Q: What does r2SCAN+U give for KMnF6 [C2/m]?
A: The net magnetic moment μ is 0.25 μ_B/atom.

Task: estimate the r2SCAN+rVV10 result for BeSbF5 [P1].
Answer: net magnetic moment μ 0.00 μ_B/atom

Task: estimate the r²SCAN result for Cu2Mn2GeTe4 [Fmm2].
Answer: net magnetic moment μ 0.00 μ_B/atom

Task: estimate the r²SCAN result for Mn2FeReO6 [P21/c].
Answer: net magnetic moment μ 0.30 μ_B/atom
Experimentally, it has a saturation moment per atom of 0.5 μB (magnetisation).

Q: What does r²SCAN give for tetragonal TiNbMo [P4/nmm]?
A: The net magnetic moment μ is 0.00 μ_B/atom.

Task: estimate the r²SCAN result for CuRhO(AsO4) [C2/c].
Answer: net magnetic moment μ 0.00 μ_B/atom

Q: What does r²SCAN give for cotunnite (PbCl2) [Pnma]?
A: The net magnetic moment μ is 0.00 μ_B/atom.

Task: estimate the r2SCAN+rVV10 result for cubic LuHO [F-43m].
Answer: net magnetic moment μ 0.00 μ_B/atom

Task: estimate the r2SCAN+rVV10 result for monoclinic PdS2 [C2/m].
Answer: net magnetic moment μ 0.00 μ_B/atom

Q: What does r2SCAN+rVV10 give for tetragonal Na2PdBr6 [I4/m]?
A: The net magnetic moment μ is 0.00 μ_B/atom.

Q: What does GGA-PBE give for triclinic Lu4(CN2)3Cl6 [P1]?
A: The net magnetic moment μ is 0.00 μ_B/atom.

Task: estimate the r²SCAN result for tetragonal HfTiIr6B [P4/nmm].
Answer: net magnetic moment μ 0.00 μ_B/atom

Task: estimate the r2SCAN+rVV10 result for orthorhombic Sn2OICl [Cmme].
Answer: net magnetic moment μ 0.00 μ_B/atom

Task: estimate the GGA-PBE result for rhombohedral RbSb(BF4)F3 [R3m].
Answer: net magnetic moment μ 0.00 μ_B/atom

Q: What does r²SCAN give for orthorhombic Eu2H2(BH4)Br [Pmm2]?
A: The net magnetic moment μ is 1.40 μ_B/atom.

Q: What does GGA-PBE give for SiC [Pmn21]?
A: The net magnetic moment μ is 0.00 μ_B/atom.

Task: estimate the HSE result for Sr2AlOsO6 [Fm-3m].
Answer: net magnetic moment μ 0.00 μ_B/atom

Task: estimate the GGA-PBEsol result for triclinic Ca2Ni5O12 [P-1].
Answer: net magnetic moment μ 0.00 μ_B/atom

Task: estimate the r2SCAN+rVV10 result for monoclinic Be2Al2Se5 [C2].
Answer: net magnetic moment μ 0.00 μ_B/atom

Q: What does r2SCAN+rVV10 give for trigonal Ca2ZrN2 [P-3m1]?
A: The net magnetic moment μ is 0.00 μ_B/atom.

Task: estimate the r²SCAN result for orthorhombic Ti2ReB3 [Cmcm].
Answer: net magnetic moment μ 0.00 μ_B/atom

Task: estimate the r2SCAN+rVV10 result for rhombohedral Ba2BiSbO6.
Answer: net magnetic moment μ 0.00 μ_B/atom

Task: estimate the GGA-PBE result for orthorhombic Cs5Cu2F8 [Immm].
Answer: net magnetic moment μ 0.07 μ_B/atom

Q: What does r²SCAN give for CsTbS2 [I4/mcm] (remark: 4f moments left out)?
A: The net magnetic moment μ is 0.00 μ_B/atom.